DFT results

With GGA-PBE, we obtain for a (010)-oriented Co4Pd surface (#71) (3.5 Å thick layer) a net magnetic moment of 1.57 μB/atom.
With LAK, we obtain for carbon at the nitrogen position (site 1 of 2) in beta-silicon nitride (#176) (1 of 16 replaced) a net spin moment of the cell of 1 μB and a largest spin moment on one atom of 0.398 μB.
Calculations on CsRbCd2F6 (#225) with revPBE+D3 yield a shear modulus (Hill average) of 26.60 GPa, a Young's modulus (Hill average) of 68.69 GPa, a highest zone-centre vibration of the computed cell of 438.3 cm⁻¹, a Poisson's ratio (Hill average) of 0.291, a longitudinal speed of sound in a polycrystal of 4.316 km/s and a transverse speed of sound in a polycrystal of 2.343 km/s.
Calculations on the (010) surface of HfZrH4 (C2/m) (7.0 Å film) with GGA-PBE yield a work function of 2.94 eV.
With rSCAN, we obtain for a (110)-oriented zinc blende boron phosphide surface (16.1 Å thick layer) an ionization energy of 5.75 eV.
When Bi2O2Se (I4/mmm) is measured, the volume is 18.49 Å³/atom (diffraction). With PET-MAD-S 1.6 (machine-learned potential), we obtain for Bi2O2Se (I4/mmm) a volume of 18.6 Å³/atom.
With MACE-MPA-0+D3(BJ) (machine-learned potential), we obtain for LaYGeI2 (#160) a volume of 33.9 Å³/atom.
Calculations on a (110)-oriented TiCoBi surface (#216) (6.3 Å thick layer) with LDA (remark: doubtful: the gap is so narrow that the bands may be crossed or inverted) yield a calculated band gap of 0.02 eV.
Calculations on Li5NCl2 (#166) with r²SCAN yield a lattice constant a of 3.623 Å, a lattice constant c of 28.56 Å, a density of 1.835 g/cm³, a mean distance to the nearest neighbour of 2.186 Å and a shortest distance between two atoms of 1.905 Å.
With GGA-PBEsol, we obtain for a (11-20)-oriented MgZnO2 surface (#166) (7.5 Å thick layer) an electron affinity of 3.81 eV.
Calculations on a (010)-oriented W2MoCrN4 surface (#8) (5.7 Å thick layer) with GGA-PBE (remark: doubtful) yield a work function of 4.18 eV.
With GGA-PBEsol, we obtain for a neutral Ti-on-Pd antisite in L12 TiPd3 (Pm-3m) (32-atom cell) a mean outward shift of the defect site's first shell of neighbours of 0.006 Å and a largest shift of a host atom of 0.046 Å.
With SCAN, we obtain for a neutral antimony-on-cobalt antisite in skutterudite cobalt triantimonide (32-atom supercell) a calculated gap between filled and empty levels of 0.000 eV.
Calculations on a (0001)-oriented β-germanium nitride surface (7.7 Å thick layer) with GGA-PBEsol yield an ionization energy of 5.98 eV.
Measurements on CdSe (wurtzite, P63mc) find an electron affinity of 4.95 eV (300 K). Calculations on the (10-10) face of cadmoselite (cadmium selenide) (3.8 Å thick layer) with MS2 yield an electron affinity of 3.74 eV.
With MACE-MPA-0 (machine-learned potential), we obtain for a neutral As-on-P antisite (site 1 of 2) in In3NPAs (P3m1) (36-atom cell, from the pure elements) a formation energy of 0.01 eV.